Calculated properties

With GAM, we obtain for MnAlSn (space group P4/nmm) (parallel magnetic moments) a net magnetic moment of 1.01 μB per atom. Calculations on Hf2Sn3S4Se6 (space group P3m1) with LDA yield a hole mass (harmonic mean over directions) of 0.263 m_e. Experimentally, PbWO4 (I41/a) has a formation enthalpy of -1121 kJ/mol (tetragonal). Calculations on scheelite-type PWO with PBEsol yield a formation energy of -1.95 eV per atom. With r2SCAN, we obtain for BeZn4S5 (space group R3m) a formation energy of -1.00 eV per atom. Calculations on TaNb2WC4 (space group R3m) (in the ZrNb2WC4 lattice) with PBEsol yield a density of states within about 0.2 eV of the Fermi level of 0.361 states/eV per atom, a shear modulus (Hill average) of 198.1 GPa, a Young's modulus (Hill average) of 486.1 GPa, an elastic constant C11 of 548.1 GPa, an elastic constant C12 of 155.0 GPa and an elastic constant C13 of 186.8 GPa. Calculations on Na2TlInCl4 (space group Imma) with r2SCAN yield a mean electron effective mass of 0.55 electron masses. Calculations on Hf4Ni4TlInSb2 (space group I-4) with r2SCAN yield a volume of 18.7 Å³ per atom. With PBEsol, we obtain for BaMgMnO4 (space group I4mm) (remark: doubtful: it relaxed to a cell whose proportions differ from the given one's by over 8%) a mean electron effective mass of 0.44 electron masses. With r2SCAN-L, we obtain for Hg2Mg2SeTe3 (space group P3m1) (remark: doubtful: the gap is so narrow that the bands may be crossed or inverted) a theoretical band gap of 0.08 eV. Calculations on GeSc2S2Te2 (space group Imm2) with PBEsol (remark: doubtful: it includes the strain energy of another functional's geometry) yield a formation energy of -1.06 eV per atom. In the lab, unstrained InSe (P63/mmc) shows a band gap of 1.34 eV (single crystal, 17 K, optical absorption edge). Calculations on β-InSe (space group P63/mmc) (+2.4% shear strain between [1-100] and [11-20]) with GW (G0W0@PBE) yield a theoretical smallest direct gap of 1.214 eV. With HSE06@PBE, we obtain for ordered Al0.25Ga0.75P0.5As0.5 (space group Cm) (at 3 gigapascals) a theoretical smallest direct gap of 2.252 eV. With HSE06, we obtain for Fe5Co2Ni5 (space group C2/m) (+2.25% [010]/[001] shear strain) a theoretical band gap of 0.00 eV. With rVV10+U, we obtain for U3O8 (space group P-31m) a net magnetic moment of 0.18 μB per atom. With SG4, we obtain for C4Se6 (space group P21/c) (at 2 gigapascals) (remark: doubtful) a hole mass (harmonic mean over directions) of 1.357 m_e. Calculations on Nb6Co7 μ phase with r2SCAN yield a net magnetic moment of 0.78 μB per atom. With r2SCAN+SOC, we obtain for Au5Cu4Bi (space group P3m1) (remark: doubtful: it includes the strain energy of another functional's geometry) a formation energy of 0.07 eV per atom. Calculations on CaZrN2O8 (space group P-3) with PBEsol yield a shear modulus (Hill average) of 28.63 GPa, a Young's modulus (Hill average) of 73.93 GPa, an elastic constant C11 of 93.08 GPa, an elastic constant C12 of 29.16 GPa and an elastic constant C13 of 45.55 GPa. With r2SCAN+rVV10, we obtain for Al3B3N4As2 (space group P3m1) (biaxially strained by -1.5% in the (0001) plane) a volume of 11.0 Å³ per atom. With rVV10, we obtain for VSn4Te10 (space group P-3m1) (under uniaxial strain of -3% in the [11-20] direction) a net magnetic moment of 0.12 μB per atom. With PBEsol+U+SOC, we obtain for TbAgS2 (space group R-3m) a net magnetic moment of 1.48 μB per atom. With r2SCAN, we obtain for RuCo2Ni2Si10 (space group R3m) (-1.2% biaxial strain in the (0001) plane) a density of states within about 0.4 eV of the Fermi level of 0.240 states/eV per atom, an energy relative to the unstrained cell of 4.227 meV/atom and a mean in-plane stress, positive in tension of -4.503 GPa. Calculations on SrMnSO6 (space group P312) with PBEsol yield a volume of 11.6 Å³ per atom. Calculations on Cs3TeO4F (space group I4/mcm) with HSE06 yield a mean electron effective mass of 0.57 electron masses.